zinc-blende AlAs in F-43m, -1.6% biaxial strain in the (110) plane by GW (G0W0 from PBE) → computed electronic band gap 1.8 eV [measured: unstrained AlAs (zinc blende, F-43m): band gap = 2.2 eV (300 K)]
MgZn2O3 in I4/mmm, -0.75% axial strain in the [001] direction by HSE06 → computed electronic band gap 3.4 eV [measured: MgZn2O3 (alloy, P63mc): band gap = 3.99 eV (film, optical transmission)]
beta-mercuric sulfide in F-43m by HSE06 → computed electronic band gap 0.3 eV [measured: HgS (F-43m): optical gap = 0.54 eV (film, absorption edge from transmission and reflection)]
barium trisulfide in P-421m by GW (G0W0 from PBE) → computed electronic band gap 2.6 eV [measured: BaS3 (P-421m): band gap = 2.51 eV (nanostructure, diffuse reflectance)]
zinc-blende cadmium selenide in F-43m by HSE06 → computed electronic band gap 1.2 eV [measured: band gap = 1.7 eV (zincblende, 300 K)]
lithium carbodiimide in I4/mmm, under biaxial strain of -3% in the (001) plane by HSE06 → computed electronic band gap 5.0 eV
Zr4C3N in Pm-3m by PBE → computed electronic band gap 0.0 eV
MgZnO2 in P-6m2, +1% uniaxial strain along [1-100] by HSE06@PBE → computed electronic band gap 3.0 eV [measured: MgZnO2 (alloy, P63mc): band gap = 4.5 eV (film)]
FeSeS in P2/m, (1+1) SL by PBEsol → computed electronic band gap 0.4 eV
zinc-blende CdTe in F-43m by PBE0 → computed electronic band gap 2.1 eV [measured: band gap = 1.5 eV (zinc blende)]
rock-salt CaTe in Fm-3m, at 6 GPa by HSE06 → computed electronic band gap 1.8 eV [measured: CaTe (Fm-3m) at ambient pressure: optical gap = 4.1 eV]
rock-salt BaTe in Fm-3m, -0.75% uniaxial strain along [110] by WC → computed electronic band gap 1.4 eV
TaMo in Pm-3m, with the lattice vectors of WMo by LDA → computed electronic band gap 0.0 eV
zinc-blende InP in F-43m by LDA → computed electronic band gap 0.4 eV [measured: band gap = 1.34 eV (zinc blende, 300 K)]
c-boron arsenide, under biaxial strain of -1.2% in the (110) plane by PBE0@PBE → computed electronic band gap 2.3 eV [measured: unstrained BAs (zincblende, F-43m): band gap = 1.82 eV]
beta-tin, (001) biaxial strain, ε∥ = -2.4%, ε⊥ = 0 by LDA → computed electronic band gap 0.0 eV [measured: unstrained Sn (I41/amd): band gap = 0 eV (a metal, no gap)]
hexagonal diamond Si in P63/mmc, -3% biaxial strain in the (10-10) plane by WC → computed electronic band gap 0.0 eV [measured: unstrained Si (4-layer polytype, P63/mmc): band gap = 1.2 eV (optical transmission)]
RuCu2Al in Fm-3m by PBE → computed electronic band gap 0.0 eV
TaAl in P-3m1 by r²SCAN → computed electronic band gap 0.0 eV [measured: TaAl (phase not stated): band gap = 0 eV (metallic, no gap)]
calcium metaantimonate in P-31m, with the lattice vectors of PbSb2O6 by PBE0@PBE → computed electronic band gap 5.1 eV [measured: unstrained CaSb2O6 (layered structure, P-31m): band gap = 3.6 eV]
TiPdGe in F-43m by GW (G0W0 from PBE) → computed electronic band gap 0.8 eV
YAg2B2C in I4/mmm by LDA → computed electronic band gap 0.0 eV
RuIrGeSi in P4mm by AM05 → computed electronic band gap 0.0 eV
Al2BAs3 in P3m1, +3.6% shear, axes [1-100] and [0001] by GW (G0W0 from PBE) → computed electronic band gap 1.0 eV